At the r²SCAN level, CaMg₃ (Fm3̄m, no. 225) shows a mean formation energy of a set of vacancies of 0.40 eV.
According to r²SCAN, the (103) surface of Cr5B3 (I4/mcm) (no spin) has a surface formation energy of 3.77 J m⁻².
At the r2SCAN+rVV10 level, CuIn2AsS2 (I-4m2) shows an elongation of the Wulff shape of 1, a Wulff shape flatness of 1.62, an area fraction of the dominant facet family in the Wulff shape of 42 %, an area-averaged γ of the equilibrium crystal shape (ECS) of 0.59 J m⁻², an energy of formation of a 5 nm nanocrystal of -0.394 eV per atom and a sphericity of the equilibrium crystal shape of 0.89.
According to r2SCAN0, HfSiO4 (I41/amd) has a V/N of 10.6 Å^3/atom. Measurements on HfSiO4 (I41/amd) find a volume of 10.73 Å³/atom (diffraction).
At the HSE level, ZnHfN₂ (P3m1, no. 156) shows a minimum vertical separation between the two lowest conduction bands near the CBM (HSE06, up to 5 eV) of 1.75 eV.
According to r²SCAN, NaCu₇Sb₈F₄₈ (Fm3̄m, no. 225) (remark: the magnetic order is undecided) has a largest atom-resolved magnetic moment of 0.07 Bohr magnetons and a saturation magnetisation μ_0M_s of 0.00 T.
At the the study of a defect (r2SCAN, against HSE06's band edges) level, Zn_Ga in Ag₂Ga₂SeS₃ (C2, no. 5) shows a defect formation energy for a midgap Fermi level, minimized over the allowed atomic chemical potentials of 0.29 eV.
At the r²SCAN level, Au in dilute solid solution in PtB (R3̄m, no. 166) shows a solution energy of Au on the Pt site of 0.84 eV, an enthalpy of solution of Au substituting for Pt at the solubility limit of 0.84 eV, a volume change per Au atom substituting for Pt of 1.3 Å^3 and an Eb(Au_Pt–vacancy) of 0.46 eV.
According to r²SCAN, the (021̄) face of Cu₅Au₄Al (P1̄, no. 2) has a WF of 4.93 eV.
According to r2SCAN+rVV10, TaTe₂Cl₆ (P1̄, no. 2) has a V/N of 28.2 Å^3/atom. Experiment gives TaTe2Cl6 (P-1) a volume of 28.74 Å³/atom (diffraction).
According to r2SCANh, MnSn₇Nb₈O₂₈ (C2, no. 5) has a bandgap calculated with spin–orbit coupling (SOC) of 2.86 eV, a D_calc of 5.50 g/cm³ and an E_hull (compound itself excluded from the hull) of 112 meV/atom.
According to r²SCAN, Ti₂Ge (I4/mcm, no. 140) has a magnetic moment of 0.00 μB/atom.
At the r²SCAN level, the (101̄4) face of UZrC₂ (R3̄m, no. 166) (remark: on (10−14), O next to U, H to C) shows a r2SCAN dissociative adsorption energy of H₂O (adjacent fragments) of -1.65 eV.
According to G₀W₀@r2SCAN, Zn₂SnSiN₄ (Pmn2₁, no. 31) has a calculated G₀W₀ gap of 2.76 eV.
At the r²SCAN level, ZrRhZn (Cmcm, no. 63) shows a shear modulus of 62 GPa and a Young's modulus (Y) of 165 GPa.
At the r2SCAN+rVV10 level, orthorhombic perovskite BaPbO₃ shows a heat of formation of -1.98 eV per atom.
At the G0W0 with the Wannier-Mott model (from r2SCAN) level, Hf₂N₂S (P3̄m1, no. 164) (remark: with the binding by the Wannier-Mott model) shows a lowest G₀W₀-BSE excitation energy at Q = 0 of 2.97 eV.
At the r2SCANh level, Ba₈Sr₈ZrTi₁₅O₄₈ (Imm2, no. 44) shows a V/N of 12.5 Å^3/atom.
According to r2SCAN+U, V₃MoO₆ (R3, no. 146) has a magnetic moment of 0.00 μB/atom.
At the r2SCAN+U level, Ni₂Mn₃O₈ (C2/m, no. 12) shows a largest atom-resolved magnetic moment of 2.59 Bohr magnetons, a saturation magnetisation μ_0M_s of 0.45 T and an energy gain of the FM state over the most stable alternative spin configuration of -53 meV per magnetic atom.
According to HSE, LiAc2TaO6 (P21/c) has a calculated min. direct gap of 5.77 eV and a bandgap calculated with spin–orbit coupling (SOC) of 5.64 eV.
At the HSE level, AcMgAgP₂ (P3m1, no. 156) shows a calculated min. direct gap of 1.99 eV and a bandgap calculated with spin–orbit coupling (SOC) of 1.35 eV.
According to HSE, sinoite (Si₂ON₂) has a calculated band gap of 6.63 eV.
According to HSE, RbSb2Se4 (P-1) has a calculated band gap of 1.58 eV.
According to HSE, stannite Cu2CdSnS4 (I-42m) has a calculated band gap of 1.09 eV. Measurements on Cu2CdSnS4 (I-42m) find a band gap of 1.24 eV (stannite, 300 K, direct, average or recommended value).
At the r²SCAN level, the (101̄) face of RbO₃ (P2₁, no. 4) (remark: may be polar) shows a surface formation energy of 0.09 J m⁻².
According to r²SCAN, ZrFe₆Ga₆ (Immm, no. 71) has a V/N of 13.9 Å^3/atom.
At the r²SCAN level, U₈Al₂₃ (P4/mmm, no. 123) (spin-unpolarized) shows a V/N of 19.3 Å^3/atom.
At the r²SCAN level, the (120) surface of V3Si2O8 (Cmce) (remark: may be polar) shows a surface formation energy of 1.58 J m⁻².
According to r2SCAN+rVV10, the (017) face of Sr₃Cu₄Ge₄ (Immm, no. 71) has a surface formation energy of 0.99 J m⁻².
According to r²SCAN, hexagonal perovskite Ba₃MgRu₂O₉ has a shear modulus of 62 GPa and a Young's modulus (Y) of 158 GPa.
At the DD-r2SCANH with spin-orbit coupling level, Ba₃W₂O₉ (R3̄m, no. 166) shows an excess of the smallest direct bandgap over the fundamental bandgap at the DD-r2SCANH level of 0.00 eV.